{"compound": "boron nitride (BN)", "space_group": "#216", "system": "+2% biaxial strain in the (001) plane, other dimensions held", "method": "RPBE", "theoretical smallest direct gap [eV]": 8.386, "lab value": "BN (hexagonal (layered), P63/mmc): smallest direct gap 6.42 eV (film, 300 K, photocurrent excitation spectroscopy)"}
{"compound": "rock-salt SrSe", "space_group": "Fm-3m", "method": "GW (G₀W₀@PBE)", "theoretical smallest direct gap [eV]": 4.129, "lab value": "smallest direct gap 4.47 eV (NaCl structure, 2 K, at X)"}
{"compound": "Li2ZrN2", "space_group": "P-3m1", "system": "+0.8% biaxial strain in the (0001) plane", "method": "HSE06@PBE", "theoretical smallest direct gap [eV]": 3.775}
{"compound": "calcium selenate (CaSeO4)", "space_group": "#88", "method": "PBEsol", "theoretical smallest direct gap [eV]": 3.426}
{"compound": "aluminum arsenide (AlAs)", "system": "-1.2% uniaxial strain along [110]", "method": "LDA", "theoretical smallest direct gap [eV]": 1.712, "lab value": "unstrained AlAs (F-43m): smallest direct gap 3.13 eV (Γ point)"}
{"compound": "indium phosphide (InP)", "system": "+2.4% uniaxial strain along [110], other dimensions held", "method": "HSE06@PBE", "theoretical smallest direct gap [eV]": 1.132, "lab value": "unstrained InP (sphalerite, F-43m): band gap 1.35 eV (at Γ)"}
{"compound": "stishovite (silica)", "method": "GW (G₀W₀@PBE)", "theoretical smallest direct gap [eV]": 8.240, "lab value": "optical gap 8.75 eV (single crystal, 290 K, optical absorption threshold)"}
{"compound": "AlBPSb", "space_group": "#156", "method": "HSEsol", "theoretical smallest direct gap [eV]": 1.890}
{"compound": "BeZnSeTe", "space_group": "P3m1", "system": "-0.5% biaxial strain in the (0001) plane", "method": "PBEsol", "theoretical smallest direct gap [eV]": 1.334}
{"compound": "2H-germanium carbide", "system": "at 3 GPa", "method": "GW (G₀W₀@PBEsol)", "theoretical smallest direct gap [eV]": 3.975}
{"compound": "MgZnO2", "space_group": "#115", "system": "-1.6% biaxial strain in the (100) plane", "method": "PW91", "theoretical smallest direct gap [eV]": 1.969, "lab value": "MgZnO2 (alloy, P63mc): band gap 4.5 eV (film)"}
{"compound": "MgHgS2", "space_group": "#115", "method": "HSE06", "theoretical smallest direct gap [eV]": 2.095}
{"compound": "K2NaRhF6", "space_group": "#225", "method": "PBEsol", "theoretical smallest direct gap [eV]": 1.945}
{"compound": "CuAu-ordered GaAlAs2", "method": "rev-vdW-DF2", "theoretical smallest direct gap [eV]": 0.858}
{"compound": "K4HgP2", "space_group": "#166", "method": "GLLB-SC", "theoretical smallest direct gap [eV]": 3.173}
{"compound": "cubic BAs", "space_group": "F-43m", "system": "+1.6% biaxial strain in the (111) plane, other dimensions held", "method": "MS2", "theoretical smallest direct gap [eV]": 3.727, "lab value": "unstrained BAs (F-43m): smallest direct gap 4.12 eV (298 K, ellipsometry)"}
{"compound": "InGaAlN3", "space_group": "#156", "system": "-2.4% biaxial strain in the (0001) plane, other dimensions held", "method": "HSE06@PBE", "theoretical smallest direct gap [eV]": 2.014}
{"compound": "zinc-blende boron phosphide", "system": "+0.75% biaxial strain in the (110) plane", "method": "HSE06@PBE", "theoretical smallest direct gap [eV]": 4.154, "lab value": "BP (F-43m): smallest direct gap 4.25 eV (film, photo- and electroreflectance)"}
{"compound": "cadmium telluride (CdTe)", "system": "+3.6% biaxial strain in the (001) plane, other dimensions held", "method": "GW (G₀W₀@PBE)", "theoretical smallest direct gap [eV]": 1.060, "lab value": "unstrained CdTe (F-43m): band gap 1.5 eV (bulk)"}
{"compound": "HfSnC2", "space_group": "P-4m2", "method": "r²SCAN", "theoretical smallest direct gap [eV]": 1.379}
{"compound": "In2AlAs3", "space_group": "Imm2", "method": "HSE06@PBE", "theoretical smallest direct gap [eV]": 1.001}
{"compound": "ceria (CeO2)", "system": "+2% uniaxial strain along [111]", "method": "WC", "theoretical smallest direct gap [eV]": 2.037, "lab value": "unstrained CeO2 (cubic fluorite, Fm-3m): smallest direct gap 3.27 eV (powder, UV-vis absorption)"}
{"compound": "calcite lutetium borate", "space_group": "#167", "method": "PBEsol", "theoretical smallest direct gap [eV]": 5.357}
{"compound": "zinc-blende silicon carbide", "system": "-2.4% uniaxial strain along [110], other dimensions held", "method": "GW (G₀W₀@PBE)", "theoretical smallest direct gap [eV]": 5.377, "lab value": "unstrained SiC (3C, F-43m): smallest direct gap 5.8 eV (X5v-X1c critical point transition, assigned with band calculation, reflectivity)"}
{"compound": "α-lithium oxide", "system": "at 4 GPa", "method": "HSE06", "theoretical smallest direct gap [eV]": 7.425}
{"compound": "rock-salt strontium telluride", "system": "+1.6% biaxial strain in the (001) plane", "method": "HSE06@PBE", "theoretical smallest direct gap [eV]": 3.257, "lab value": "unstrained SrTe (Fm-3m): smallest direct gap 3.6 eV (optical spectroscopy)"}
{"compound": "Rb2PtC2", "space_group": "#164", "method": "GW (G₀W₀@PBE)", "theoretical smallest direct gap [eV]": 1.504}
{"compound": "zinc oxide (ZnO)", "system": "+2% biaxial strain in the (0001) plane, other dimensions held", "method": "GW (G₀W₀@PBE)", "theoretical smallest direct gap [eV]": 1.760, "lab value": "unstrained ZnO (adamantine, P63mc): band gap 3.3 eV (300 K)"}
{"compound": "KLiSe", "space_group": "P4/nmm", "system": "+1.5% biaxial strain in the (110) plane, other dimensions held", "method": "LDA", "theoretical smallest direct gap [eV]": 2.288}
{"compound": "InYAl2N4", "space_group": "I-4", "method": "mBJ", "theoretical smallest direct gap [eV]": 3.384}
{"compound": "ScGaAl2N4", "space_group": "#99", "system": "+2% uniaxial strain along [001]", "method": "PBE0", "theoretical smallest direct gap [eV]": 2.624}
{"compound": "rock-salt SrO", "space_group": "Fm-3m", "system": "+0.5% biaxial strain in the (111) plane", "method": "HSE06@PBE", "theoretical smallest direct gap [eV]": 5.095, "lab value": "SrO (Fm-3m): smallest direct gap 5.79 eV (at X, at an unstated temperature, by optical measurements, on a single crystal)"}